Simulation summary

Formula, Space group, System, measured, Theory, Remark, Result
(1 0 0)-oriented LaZn₂GaAl surface, "Imm2, no. 44", 10.5 Å film, -, mBEEF, -, work function 3.94 eV
2H-CdI₂, -, "two-dimensional structure, 3 layers", "CdI2 (P63mc): smallest direct gap = 3.8 eV (at an unstated temperature, by optical reflectivity, on a single crystal)", PBE0@PBE, -, theoretical smallest direct gap 4.169 eV
RbK2Bi, Fm-3m, "Sr substituting for Rb, 1 in 8", -, r2SCAN meta-GGA, "doubtful: the moment doesn't fit the electron count, so bands are partly filled on this k-mesh", theoretical widest gap near the Fermi level 0.400 eV; theoretical gap between filled and empty levels 0.000 eV
PdCuBr₆, "C2/m, no. 12", -, -, rev-vdW-DF2, -, density of states within about 0.4 eV of the Fermi level 0.557 states/eV per atom
MnCo4Ni8, C2/m, "(100) surface, 11.7 Å film", -, DFT (PBEsol), -, work function 4.63 eV
ilmenite-type ZnSnO3, R-3, "Na substituting for Zn, 1 in 8", -, DFT-LDA, doubtful: it includes the strain energy of another functional's geometry, substitution energy 1.43 eV
W₂Si, "P-31m, no. 162", -, -, DFT (PBEsol), -, reflectance at 589 nm 51.43 %; refractive index at 589 nm 4.625; refractive index at 193 nm 1.458; extinction coefficient at 193 nm 2.461
(0 1 0)-oriented Pb₄SnS₃Se₂ surface, "Cm, no. 8", 6.3 Å film, -, DFT (PBEsol), -, ionization energy 4.31 eV
MgSc₃Zn, -, "(010) surface slab, about 10 Å thick ({001} on the underlying tetragonal axes), with Li for the outermost Sc", -, DFT (PBEsol), -, work function 3.21 eV
LaCo2AsN, Cmcm, "(100) surface, 5.6 Å film", -, HSE06 hybrid DFT, doubtful: it includes the strain energy of another functional's geometry, surface energy 1.43 J/m2
Ta4W3Mo4, C2/m, -, -, SG4, -, theoretical band gap 0.00 eV
La3Au8In3, P-1, "neutral Au-on-La antisite (17-fold site), 28-atom cell", -, DFT (PBEsol), -, mean outward shift of the defect site's first shell of neighbours -0.012 Å; largest shift of a host atom 0.190 Å